Computed values

According to PBEsol, BaO8Sn2Sr3 (Cm, #8) has a ΔEf of -2.5 eV atom⁻¹.

According to BEEF-vdW, Al4C4FeMnMo6 (Cm, #8) (remark: doubtful: it includes the strain energy of another functional's geometry) has a ΔEf of -0.2 eV atom⁻¹.

At the PET-OMat-S (machine-learned potential) level, CoMgSc2 (P4/mmm, #123) shows a ΔEf of -0.2 eV atom⁻¹.

According to PET-OMat-S (machine-learned potential), Al3FeSn2Y3 (P-62m, #189) has a ΔEf of -0.6 eV atom⁻¹.

According to r2SCAN, Ba2Cu3O2Se2 (I4/mmm, #139) has a ΔEf of -1.5 eV atom⁻¹.

According to MACE-MPA-0 (machine-learned potential), Ta3Ti3WCo5 (Imm2) has a ΔEf of -0.2 eV atom⁻¹.

According to HSE06+D3(BJ), a freestanding sheet of Hf2STe3 (C2/m, #12) (1 ML) (remark: doubtful: it includes the strain energy of another functional's geometry) has a ΔEf of -1.0 eV atom⁻¹.

At the r²SCAN+rVV10 level, La2MoO6 (I41/acd, #142) (remark: doubtful: it includes the strain energy of another functional's geometry) shows a ΔEf of -3.2 eV atom⁻¹.

At the HSE06 level, AgCdLiS2Se2Si (P1, #1) shows a ΔEf of -0.8 eV atom⁻¹.

At the PBEsol level, BiCa2OSbSr2 (I4mm, #107) shows a ΔEf of -1.7 eV atom⁻¹.

According to rVV10, a freestanding sheet of Se4VZr (P2/m, #10) (1 ML) has a ΔEf of -0.8 eV atom⁻¹.

At the SevenNet-l3i5 (machine-learned potential) level, Fe2Ni9Pt (Cmmm, #65) shows a ΔEf of -0.1 eV atom⁻¹.

At the r²SCAN-L level, AsBaPt2Sb (P21/m, #11) (remark: doubtful: it includes the strain energy of another functional's geometry) shows a ΔEf of -0.9 eV atom⁻¹.

At the r2SCAN level, Al2N6Sc3Y (Pm, #6) (remark: doubtful: it includes the strain energy of another functional's geometry) shows a ΔEf of -1.8 eV atom⁻¹.

At the SCAN level, IrPSb (P21/c, #14) (remark: doubtful: it includes the strain energy of another functional's geometry) shows a ΔEf of -0.7 eV atom⁻¹.

According to MACE-MPA-0 (machine-learned potential), AgCl6Cs2Fe (Fm-3m, #225) (remark: not the ground state) has a ΔEf of -1.3 eV atom⁻¹.

At the r²SCAN+rVV10+SOC level, Mg2CdHgSe4 (Cm) (remark: doubtful: it includes the strain energy of another functional's geometry) shows a ΔEf of -1.0 eV atom⁻¹.

At the PET-OMAD-S (machine-learned potential) level, AlGa4Sb5 (I-4, #82) shows a ΔEf of -0.1 eV atom⁻¹.

At the r2SCAN level, Nb4PtTa5 (P4/mmm, #123) shows a ΔEf of -0.1 eV atom⁻¹.

At the r2SCAN level, Au4CeGaZn (I-4m2, #119) (remark: doubtful: the cells may be in different spin or electronic states, so their differences needn't come from the stated change) shows a ΔEf of -0.5 eV atom⁻¹.

At the PBEsol level, Ba6Ni5O15 (R32, #155) shows a ΔEf of -1.8 eV atom⁻¹.

At the PET-OMat-S (machine-learned potential) level, AlNbNiRu (F-43m, #216) shows a ΔEf of -0.4 eV atom⁻¹.

According to PBEsol, AgAlCdHgS4 (Ama2, #40) has a ΔEf of -0.5 eV atom⁻¹.

At the PBEsol level, GeNiRh2 (Fm-3m, #225) shows a ΔEf of -0.3 eV atom⁻¹.

According to r2SCAN, BaSr2Y3Ag3In3 (Imm2) (remark: doubtful: it includes the strain energy of another functional's geometry) has a ΔEf of -0.3 eV atom⁻¹.

According to SevenNet-0 (machine-learned potential), CaCu4O6Sr (Pmm2, #25) has a ΔEf of -1.4 eV atom⁻¹.

According to r²SCAN+SOC, Ca3Ge2In3Pd (P-62m, #189) (remark: doubtful: it includes the strain energy of another functional's geometry) has a ΔEf of -0.7 eV atom⁻¹.

At the vdW-DF3-opt1 level, Ag7PdPt (P-6, #174) (remark: doubtful: it includes the strain energy of another functional's geometry) shows a ΔEf of 0.0 eV atom⁻¹.

At the N12 level, B3Si (Imma) (remark: doubtful: it includes the strain energy of another functional's geometry) shows a ΔEf of 0.0 eV atom⁻¹.

At the r2SCAN level, SeTe7Zn8 (Pmm2, #25) shows a ΔEf of -0.6 eV atom⁻¹.

According to LAK, Pd3Ta (P63/mmc, #194) has a ΔEf of -0.3 eV atom⁻¹. Measurements on Pd3Ta (I4/mmm) find a formation enthalpy of -144.4 kJ/mol (direct synthesis calorimetry at 1473 K).

According to vdW-DF-cx, As2Ba3Be3H3P (R3, #146) (remark: doubtful: it includes the strain energy of another functional's geometry) has a ΔEf of -0.8 eV atom⁻¹.